Computed values

Compound & Symmetry & Functional & Compression modulus [GPa] & experiment \\
\hline
GaRh3O6 & R-3 & r2SCAN & 244 & - \\
Co-Ni-Zn-Ga compound CoNiZnGa$_5$ & Pmn2$_1$ & r2SCAN+rVV10 & 109 & - \\
zinc niobium sulfide ZnNb$_4$S$_8$ & P6$_3$mc & r2SCAN & 52 & - \\
Y11ThTa3TcO28 & P2 & r2SCAN & 157 & - \\
nickel aluminum silicide Ni$_{17}$Al$_{12}$Si$_{20}$ & I$\bar{4}$3m & r2SCAN & 163 & - \\
niobium digermanide & P6$_2$22 & r2SCAN & 155 & - \\
Ru4Ir6Sb11Te9 & P1 & r2SCAN+rVV10 & 128 & - \\
VO2 & P63/mmc & r2SCAN+rVV10 & 99 & VO2 (monoclinic M1, P21/c): bulk modulus = 213 GPa (300 K, high-pressure powder XRD) \\
InZn$_2$AsTe$_2$ & Pmn2$_1$ & r2SCAN+rVV10 & 54 & - \\
CoFeTa$_2$GeSb & I2$_1$2$_1$2$_1$ & r2SCAN+rVV10 & 200 & - \\
strontium aluminum antimonide Sr$_5$Al$_2$Sb$_6$ & Pbam & r2SCAN+rVV10 & 40 & Sr5Al2Sb6 (Pnma): bulk modulus = 37.2 GPa (speed of sound) \\
K2Zn(N3)N & Pbam & r2SCAN+rVV10 & 24 & - \\
Cd$_2$CaSr$_2$As$_2$Se$_2$ & R$\bar{3}$m & r2SCAN+rVV10 & 52 & - \\
nickel vanadium oxide Ni$_4$VO$_8$ & R3m & r2SCAN & 122 & - \\
Na4Mg2Sn6B9N9Se16 & P-6m2 & r2SCAN+rVV10 & 49 & - \\
W$_3$Bi$_2$Sr$_2$SiO$_{16}$ & P$\bar{4}$ & r2SCAN+rVV10 & 92 & - \\
CsK2 & Fd-3m & r2SCAN & 3 & - \\
CsBa6TiRu4O18 & P-3m1 & r2SCAN+rVV10 & 75 & - \\
platinum telluride Pt$_{13}$Te$_{23}$ & P31m & r2SCAN+rVV10 & 67 & - \\
Tl2MgO4 & Fd-3m & r2SCAN & 126 & - \\
MgHf2N3 & Pnma & r2SCAN & 243 & - \\
Li-Cu-Al compound Li$_2$CuAl & Pmmm & PBEsol & 59 & - \\
IrBe & Pm-3m & r2SCAN & 271 & - \\
LiHg2GaS4 & Pmn21 & r2SCAN & 49 & - \\
Mn-Co-Ga compound Mn$_6$Co$_5$Ga & Cmmm & r2SCAN & 152 & - \\
hafnium aluminum carbide HfAl$_4$C$_4$ & P$\bar{6}$m2 & r2SCAN & 181 & - \\
scandium monogermanide & Pnma & r2SCAN & 98 & - \\
lanthanum platinum nitride LaPtN & I4/mmm & r2SCAN+rVV10 & 124 & - \\
Mg3Be12Sc2N12 & P-31m & r2SCAN & 202 & - \\
ordered AgGa$_{0.5}$Al$_{0.5}$O$_2$ & P$\bar{3}$m1 & r2SCAN & 167 & - \\
calcium bismuth oxide Ca$_4$Bi$_2$O$_9$ & P$\bar{3}$c1 & r2SCAN & 110 & - \\
UVO5 & Pbcm & r2SCAN+U & 163 & - \\